First-principles data

1. Al6C3N2 (R-3m), N-site F (FN), 1-in-8 replacement: DFT (r2SCAN) calculated largest eigenvalue gap in the neighborhood of the Fermi level 0.305 eV, calculated E_gap (HOMO-LUMO) 0.305 eV
2. KCuTe (P63/mmc), neutral Cu vacancy, 24-atom cell: hybrid DFT (HSE06) (remark: doubtful) calculated largest eigenvalue gap in the neighborhood of the Fermi level 1.675 eV, M_tot per cell 0.000 μB, largest on-site spin moment 0.000 μB
3. LiNbO3-type ZnGeO3, Zn-site Hf (HfZn), 1-in-8 replacement: DFT-PBEsol calculated largest eigenvalue gap in the neighborhood of the Fermi level 1.277 eV, calculated E_gap (HOMO-LUMO) 1.277 eV
4. Al3Ga5P2As6 (Pm), neutral missing Al atom (VAl) (site 1 of 3), 32-site supercell: r²SCAN+D3(BJ) (remark: doubtful: the moment doesn't fit the electron count, so bands are partly filled on this k-mesh) calculated largest eigenvalue gap in the neighborhood of the Fermi level 0.985 eV, calculated E_gap (HOMO-LUMO) 0.000 eV
5. wurtzite InAs, In-site Ta (TaIn), 1-in-18 replacement: hybrid DFT (HSE06) (remark: doubtful: the moment doesn't fit the electron count, so bands are partly filled on this k-mesh) calculated largest eigenvalue gap in the neighborhood of the Fermi level 0.467 eV, calculated E_gap (HOMO-LUMO) 0.000 eV, M_tot per cell 1.75 μB, largest on-site spin moment 1.081 μB; vs experiment: InAs (wurtzite, P63mc): band gap = 0.48 eV (nanostructure, 10 K, polarized photocurrent spectroscopy)
6. cubic Hf3N4 (I-43d), Lu substituting for Hf, 1 in 24: hybrid DFT (HSE06) calculated largest eigenvalue gap in the neighborhood of the Fermi level 1.930 eV, calculated E_gap (HOMO-LUMO) 0.000 eV; vs experiment: undoped Hf3N4 (cubic Th3P4 type, I-43d): band gap = 1.8 eV (nearly direct; spectroscopy combined with theory, soft X-ray spectroscopy)
7. Al5GaP6 (R3), neutral missing Ga atom (VGa), 48-site supercell: evGW0@r²SCAN calculated largest eigenvalue gap in the neighborhood of the Fermi level 1.500 eV, calculated E_gap (HOMO-LUMO) 0.887 eV
8. BiSb2GaSe6, neutral antisite Se on the Sb sublattice (SeSb) (6-fold site) in a sheet, 20-site supercell: hybrid DFT (HSE06) calculated largest eigenvalue gap in the neighborhood of the Fermi level 0.510 eV, calculated E_gap (HOMO-LUMO) 0.000 eV
9. alpha-PbO2-type GeO2, O-site Se (SeO), 1-in-16 replacement: hybrid DFT (HSE06) calculated largest eigenvalue gap in the neighborhood of the Fermi level 1.825 eV, calculated E_gap (HOMO-LUMO) 1.825 eV; vs experiment: undoped GeO2 (rutile, P42/mnm): band gap = 4.68 eV
10. Cu2SiS3 (Cmc21), Cu-site Pd (PdCu), 1-in-12 replacement: DD-r²SCANH calculated largest eigenvalue gap in the neighborhood of the Fermi level 1.303 eV, calculated E_gap (HOMO-LUMO) 1.303 eV, M_tot per cell 1 μB, largest on-site spin moment 0.529 μB; vs experiment: undoped Cu2SiS3 (phase not stated): band gap = 2.56 eV
11. IrAs3 (Im-3): hybrid DFT (HSE06) calculated largest eigenvalue gap in the neighborhood of the Fermi level 0.769 eV, calculated E_gap (HOMO-LUMO) 0.769 eV
12. Au2BrI, I-site Cl (ClI) in a sheet, 1-in-9 replacement: rMS-RPBEl calculated largest eigenvalue gap in the neighborhood of the Fermi level 1.993 eV, calculated E_gap (HOMO-LUMO) 1.993 eV
13. EuCl2 (Pnma), neutral interstitial Li (Li_i), 24-site supercell: DFT-PBEsol calculated largest eigenvalue gap in the neighborhood of the Fermi level 0.394 eV, calculated E_gap (HOMO-LUMO) 0.000 eV
14. Al5GaSc2N8 (Cm): revPBE0 calculated largest eigenvalue gap in the neighborhood of the Fermi level 5.514 eV, calculated E_gap (HOMO-LUMO) 5.514 eV
15. Ag3CuI4 (I-42m): DFT-PBEsol calculated largest eigenvalue gap in the neighborhood of the Fermi level 1.044 eV, calculated E_gap (HOMO-LUMO) 1.044 eV
16. Sb4STe5, 2D sheet: MGGAC calculated largest eigenvalue gap in the neighborhood of the Fermi level 1.035 eV, calculated E_gap (HOMO-LUMO) 1.035 eV
17. Hf3Si3N8 (C2): BLYP calculated largest eigenvalue gap in the neighborhood of the Fermi level 1.858 eV, calculated E_gap (HOMO-LUMO) 1.858 eV
18. PbCl2-type CaF2, Ca-site Ga (GaCa), 1-in-8 replacement: hybrid DFT (HSE06) calculated largest eigenvalue gap in the neighborhood of the Fermi level 3.872 eV, calculated E_gap (HOMO-LUMO) 2.191 eV, M_tot per cell 1 μB, largest on-site spin moment 0.277 μB; vs experiment: undoped CaF2 (fluorite, Fm-3m): band gap = 12.0 eV
19. HgCdTe2, 2D sheet: AM05 calculated largest eigenvalue gap in the neighborhood of the Fermi level 1.808 eV, calculated E_gap (HOMO-LUMO) 1.808 eV
20. MoZnO4 (P2/c), Mo-site Sn (SnMo), 1-in-4 replacement: RS-DDH calculated largest eigenvalue gap in the neighborhood of the Fermi level 2.194 eV, calculated E_gap (HOMO-LUMO) 2.194 eV, M_tot per cell 2 μB, largest on-site spin moment 0.733 μB; vs experiment: undoped MoZnO4 (wolframite, P2/c): band gap = 3.22 eV
21. RbH2SeI (Pmma): DD-r²SCANH calculated largest eigenvalue gap in the neighborhood of the Fermi level 6.169 eV, calculated E_gap (HOMO-LUMO) 6.169 eV
22. Pt3Se4Te2, Pt-site vanadium (next to 3 Se and 3 Te) in a sheet, 1-in-9 replacement: hybrid DFT (HSE06) (remark: doubtful) calculated largest eigenvalue gap in the neighborhood of the Fermi level 0.794 eV, calculated E_gap (HOMO-LUMO) 0.335 eV
23. stannite CdCu2GeSe4 (I-42m), Ge-site Ti (TiGe), 1-in-4 replacement: hybrid DFT (HSE06) calculated largest eigenvalue gap in the neighborhood of the Fermi level 1.276 eV, calculated E_gap (HOMO-LUMO) 1.276 eV; vs experiment: undoped CdCu2GeSe4 (tetragonal stannite, I-42m): band gap = 1.2 eV (single crystal, 300 K, optical absorption)
24. ZrBaN2 (I-42d): PBEsol+SOC calculated largest eigenvalue gap in the neighborhood of the Fermi level 2.041 eV, calculated E_gap (HOMO-LUMO) 2.041 eV; vs experiment: ZrBaN2 (P4/nmm): band gap = 1.97 eV (polycrystal, optical absorption edge)
25. Al8PAs3Sb4 (R3m), Sb-site Te (TeSb) (site 3 of 4), 8.33% Te doping: WC calculated largest eigenvalue gap in the neighborhood of the Fermi level 0.547 eV, calculated E_gap (HOMO-LUMO) 0.000 eV
26. BaSbSe2F (P21/c): rVV10 calculated largest eigenvalue gap in the neighborhood of the Fermi level 0.987 eV, calculated E_gap (HOMO-LUMO) 0.987 eV
27. RhKRb2F6 (Fm-3m), K-site Tl (TlK), 1-in-4 replacement: B1WC calculated largest eigenvalue gap in the neighborhood of the Fermi level 4.155 eV, calculated E_gap (HOMO-LUMO) 4.155 eV
28. Al2Cu2S3Te (C2), Te-site Sb (SbTe), 1-in-4 replacement: M05 (remark: doubtful: the run may have ended in a false, metastable or unconverged electronic or spin state) calculated largest eigenvalue gap in the neighborhood of the Fermi level 1.419 eV, calculated E_gap (HOMO-LUMO) 0.000 eV, largest on-site spin moment 0.339 μB
29. ReSrBa2O6 (R-3), neutral antisite Sr on the Ba sublattice (SrBa), 30-site supercell: hybrid DFT (HSE06) calculated largest eigenvalue gap in the neighborhood of the Fermi level 2.070 eV, calculated E_gap (HOMO-LUMO) 1.258 eV, M_tot per cell 1 μB, largest on-site spin moment 0.454 μB
30. AlZn2NO2 (Cmc21), Al-site Pb (PbAl), 1-in-6 replacement: r²SCAN0 calculated largest eigenvalue gap in the neighborhood of the Fermi level 1.269 eV, calculated E_gap (HOMO-LUMO) 1.170 eV, M_tot per cell 0.999 μB, largest on-site spin moment 0.222 μB
31. m-HfO2, Hf-site Cd (CdHf), 25% Cd doping: hybrid DFT (HSE06) calculated largest eigenvalue gap in the neighborhood of the Fermi level 3.550 eV, calculated E_gap (HOMO-LUMO) 0.000 eV, M_tot per cell 2 μB, largest on-site spin moment 0.572 μB; vs experiment: undoped HfO2 (monoclinic, P21/c): band gap = 5.8 eV
32. Cu3V2O8 (P21/c), P substituting for O (site 2 of 4), 1 in 16: BLYP (remark: not the ground state) calculated largest eigenvalue gap in the neighborhood of the Fermi level 0.760 eV, calculated E_gap (HOMO-LUMO) 0.000 eV; vs experiment: Cu3V2O8 (phase not stated): band gap = 2.0 eV (n-type, approximate)